First-principles data

| Crystal | Space group | lab value | Functional | Volume per atom [Å³ per atom] |
|---|---|---|---|---|
| AlB<sub>2</sub>N<sub>2</sub>P | #156 | - | DFT-r2SCAN | 9.6 |
| ordered Na<sub>0.25</sub>Li<sub>0.75</sub>I | #221 | - | DFT-PBE | 29.4 |
| LaNi2B2C | I4/mmm | - | DFT-r2SCAN | 11.6 |
| rock salt RbCl | - | volume 35.63 Å³/atom (diffraction) | DFT-PBE | 37.6 |